Calculated properties

crystal	space group	system	functional	remark	highest zone-center phonon frequency [cm-1]	experiment
Ti2CuGe	P4/mmm	-	optPBE-vdW	without LO-TO splitting	305	-
Ti2TaNbCu8	C2/m	+1% biaxial strain in the (010) plane	r²SCAN	without LO-TO splitting	308	-
BeCN2	I-4m2	+2% [001] uniaxial strain, lateral dimensions fixed	r²SCAN	without LO-TO splitting	2151	-
Sc2GaP	R-3m	-	r²SCAN	without LO-TO splitting	336	-
AuSn	Pnma	-	SevenNet-0 (machine-learned potential)	without LO-TO splitting	107	-
GaAs	I4mm	-	HSE	without LO-TO splitting	238	GaAs (F-43m): highest zone-centre phonon 269.1 cm⁻¹ (polycrystal, 295 K, micro-Raman)
CdZnSeTe	P3m1	biaxially strained by -4.5% in the (0001) plane, cell otherwise fixed	HSE	without LO-TO splitting	245	-
Sc4Zr	I4/m	-	HISS	without LO-TO splitting	228	-
CaRhN	P4/mmm	-	optB88-vdW	without LO-TO splitting	830	-
RbBrF2	R-3m	biaxially strained by -2.25% in the (0001) plane, cell otherwise fixed	HSE	without LO-TO splitting	482	-
In2Al2P3Sb	Amm2	-	GGA-PBEsol	without LO-TO splitting	413	-
C15 NbCo2	Fd-3m	+3% uniaxial strain along [111], other dimensions held	GGA-PBEsol	without LO-TO splitting	348	-